First-principles data

According to RPBE, Ba10 Br4 Cl1 P5 [#166] has an average electron effective mass of 0.47 mₑ. At the DFT-LDA level, ordered MoSe1.25S0.75 [#8] (-1% uniaxial strain along [010]) (remark: doubtful) shows an average electron effective mass of 0.62 mₑ. At the TASK level, antifluorite Li2Te (at 0.5 GPa) shows an average electron effective mass of 0.34 mₑ. At the DFT (PBE) level, ordered AlAs0.75Sb0.25 [#25] shows an average electron effective mass of 0.16 mₑ. According to DFT (PBEsol), Mg1 O6 Zn5 [#156] (+2% biaxial strain in the (0001) plane) has an average electron effective mass of 0.17 mₑ. At the r2SCAN meta-GGA level, Na4HgAs2 [R-3m] shows an average electron effective mass of 0.20 mₑ. According to DFT (PBEsol), hexagonal Na3Sb (-1.5% biaxial strain in the (0001) plane) has an average electron effective mass of 0.07 mₑ. According to DFT (PBE), Al1 Cu2 Ga1 O4 [#164] has an average electron effective mass of 0.52 mₑ. At the RPBE level, La1 Lu1 O3 [#11] shows an average electron effective mass of 1.54 mₑ. According to DFT (PBEsol), Ge1 Hf1 O4 [#65] has an average electron effective mass of 0.34 mₑ. At the LAK level, Al1 In1 O6 Sc2 [#146] (+0.5% biaxial strain in the (0001) plane) shows an average electron effective mass of 0.52 mₑ. According to DFT (PBEsol), Ge1 Hf4 O16 Si1 Sn2 [#115] has an average electron effective mass of 0.47 mₑ. According to DFT-LDA, ScAlN2 [R-3m] (+3.6% biaxial strain in the (10-10) plane) (remark: doubtful) has an average electron effective mass of 0.39 mₑ. According to r2SCAN meta-GGA, Ge2 S2 Sc2 Te3 [#8] (at 6 GPa) has an average electron effective mass of 0.48 mₑ. At the DFT (PBEsol) level, ordered Ga0.2Al0.8Sb [#160] shows an average electron effective mass of 0.07 mₑ. At the revPBE+D3(BJ) level, Ge1 N8 Si3 Sn2 [#6] (+2.25% biaxial strain in the (001) plane, other dimensions held) shows an average electron effective mass of 0.31 mₑ. In experiments on Ag2 S1 (P21/c), the electron mass is 0.45 m_e. At the DFT (PBEsol) level, Ag2 S1 [#224] shows an average electron effective mass of 0.36 mₑ. At the DFT (PBEsol) level, InAl2Sb2As [Imm2] shows an average electron effective mass of 0.06 mₑ. At the PBE+D3(BJ) level, W3MoS7Se [P3m1] (-1.5% uniaxial strain along [1-100]) (remark: doubtful) shows an average electron effective mass of 0.57 mₑ. According to DFT (PBEsol), Ge1 O8 Si1 Sn2 [#47] (+1.5% shear strain between [010] and [100]) has an average electron effective mass of 0.22 mₑ. According to GLLB-SC, Pt1 S4 Sn1 [#10] has an average electron effective mass of 0.49 mₑ. At the DFT (PBEsol) level, N1 O2 Y1 Zr1 [#51] shows an average electron effective mass of 0.42 mₑ. According to rSCAN, ordered Ga0.5Al0.5N [#187] has an average electron effective mass of 0.23 mₑ. At the DFT (PBE) level, ordered Ge0.75Si0.25 [#166] (remark: doubtful: the gap is so narrow that the bands may be inverted) shows an average electron effective mass of 0.13 mₑ. According to DFT (PBE), Pb2O3 [P21/c] (+1.2% uniaxial strain along [100]) (remark: doubtful) has an average electron effective mass of 1.60 mₑ. At the revPBE level, α-quartz GeO2 [P3221] (+3% biaxial strain in the (0001) plane, other dimensions held) shows an average electron effective mass of 0.44 mₑ. At the r2SCAN meta-GGA level, Ge1 N8 Si3 Sn1 Zr1 [#160] (-1.2% uniaxial strain along [0001]) shows an average electron effective mass of 0.25 mₑ. According to DFT (PBEsol), MnCdCu4Si2Se8 [Pm] has an average electron effective mass of 0.08 mₑ. According to GLLB-SC, ordered Hf0.75Zr0.25O2 [#121] has an average electron effective mass of 1.13 mₑ. According to DFT (PBEsol), MgCdZn2O4 [P3m1] has an average electron effective mass of 0.14 mₑ. At the DFT-LDA level, Al1 As1 Ga2 P2 [#44] (remark: doubtful) shows an average electron effective mass of 0.35 mₑ. At the DFT (PBE) level, CdAlGaS4 [I-4] (-3% biaxial strain in the (110) plane, other dimensions held) shows an average electron effective mass of 0.26 mₑ.